r²SCAN predicts that BiNiLa (space group F4̄3m) has a mass density of 8.96 g/cm^3, a formation energy ΔEcp relative to the most competing phases of 115 meV/atom and a cohesion energy of 4.38 eV per atom.

r2SCAN+U gives Mn₂Na₃Cl₈ (space group C2/c) a cell volume per atom of 24 A^3/atom.

r2SCANh predicts that KCdAu3(CN)6 (space group P312) has a calculated band-gap energy of 3.1 eV.

LDA gives LiNiF3 (space group Pnma) a ΔHf of -2.3 eV per atom.

PBE gives β-sodium ferrite a cell volume per atom of 14 A^3/atom. In experiments on it, the volume is 13.60 Å³/atom (diffraction).

r²SCAN predicts that LaMn6VO12 (space group R-3) has a ΔHf of -2.4 eV per atom.

r²SCAN predicts that LaRuIr2Si2 (space group Imma) has a total magnetic moment per atom of 0.0 μ_B/atom.

r²SCAN predicts that LaMgIn (space group P63/mmc) (no spin) has a mass density of 5.38 g/cm^3, a cohesion energy of 3.15 eV per atom and a density of states at the Fermi level of 0.242 per eV per atom.

r²SCAN gives TlCdPtSr₅ (space group Ima2) a total magnetic moment per atom of 0.0 μ_B/atom.

r2SCAN+U predicts that ScFeSrO₄ (space group R3m) has a cell volume per atom of 14 A^3/atom.

r2SCAN+rVV10 gives Fe(OH)2Cl·H2O (space group P1) a ΔHf of -1.2 eV per atom.

r²SCAN gives GdFe4Ga2Al6 (space group Immm) a magnetic energy difference ΔE = E_other − EFM (lowest-energy other order) of -16 meV per magnetic atom.

vdW-DF-cx predicts that Mg(OH)2·H2O (space group C2) has a cell volume per atom of 8 A^3/atom.

PBEsol predicts that SnLa₂Te₃ (space group P4̄m2) has a cell volume per atom of 30 A^3/atom.

r²SCAN predicts that NiCrSi (space group Cmcm) has a ΔHf of -0.4 eV per atom.

PBE gives OsIrB (space group P213) a mass density of 17.81 g/cm^3, a formation energy ΔEcp relative to the most competing phases of 370 meV/atom, a cohesion energy of 7.12 eV per atom and a density of states at the Fermi level of 1.06 per eV per atom.

r²SCAN predicts that SnBiNaS₄ (space group Pnma) has a mass density of 4.83 g/cm^3, a formation energy ΔEcp relative to the most competing phases of 29 meV/atom and a cohesion energy of 3.32 eV per atom.

r2SCAN+rVV10 gives TcKN₂ (space group P4₁2₁2) a transport spin polarization for the optimal current direction of 0.0 %, a maximum altermagnetic spin splitting of 0.00 eV and a mean altermagnetic band splitting of 0.000 eV.

PBEsol+DMFT at 600 K with a fixed double counting, paramagnetic predicts that CoNiKSe₂ (space group C222) (double counting: fixed, kelvin: 600) has a DMFT spectral gap in the paramagnetic state of 0.0 eV, a m*/m_band (DMFT) of 3.1, an electronic specific heat coefficient γ per formula unit from dynamical mean-field theory of 53.7 mJ/(mol K²), a largest long-time local moment (z component, paramagnetic DMFT) of 1.5 Bohr magnetons and a largest single-axis instantaneous local moment from dynamical mean-field theory of 1.90 Bohr magnetons.

r²SCAN predicts that Hg₂KCsF₆ (space group P6₃/mmc) has a total magnetic moment per atom of 0.0 μ_B/atom.

r2SCAN+rVV10 predicts that VKCl₃ (space group P6₃/mmc) has a maximum local magnetic moment of 2.35 Bohr magnetons, a spontaneous magnetization of 0.00 T and a magnetic energy difference ΔE = E_other − EFM (lowest-energy other order) of -178.3 meV per magnetic atom.

r2SCANh predicts that ZnK₂GeO₄ (space group I4̄) has a cell volume per atom of 15 A^3/atom.

r²SCAN predicts that Sr4HgO5 (space group C2) has a cell volume per atom of 17 A^3/atom.

r²SCAN predicts that Na₅CsAs₂ (space group P3m1) has a ΔHf of -0.5 eV per atom.

r2SCAN+rVV10 predicts that platinous bromide (space group Pnnm) has a total magnetic moment per atom of 0.0 μ_B/atom.

a Pourbaix diagram (r2SCAN+rVV10, with tabulated energies of ions and oxides) gives spinel MgY₂Se₄ a maximum percentage of non-O, non-H atoms lost to dissolution or gas evolution at pH 1 from −0.7 to 0.7 V of 100 %, a Pilling–Bedworth ratio for the O-containing solids formed at the material's least stable point from −0.7 to 0.7 V at pH 1 of 0.0 and a largest thermodynamic driving force for aqueous decomposition at pH 1 over the −0.7 to 0.7 V potential window of 1.76 eV per atom.

r2SCAN+U+rVV10 gives molybdenum dichloride (space group C2/m) a maximum local magnetic moment of 2.53 Bohr magnetons, a spontaneous magnetization of 0.00 T and a magnetic energy difference ΔE = E_other − EFM (lowest-energy other order) of -487 meV per magnetic atom.

r2SCAN+U predicts that FeB₃O₆ (space group P6₃/mmc) has a cell volume per atom of 13 A^3/atom.

r²SCAN gives SnCdLi₂ (space group P6₃/mmc) a ΔHf of -0.3 eV per atom.

r2SCAN+rVV10 predicts that BeGeN2 (space group P-3m1) has a ΔHf of -0.6 eV per atom.

r²SCAN predicts that thallium cadmium trifluoride (space group P3m1) has a ΔHf of -2.2 eV per atom.

PBE0 predicts that Mg₅B₆O₁₄ (space group P1̄) has a ΔHf of -2.7 eV per atom.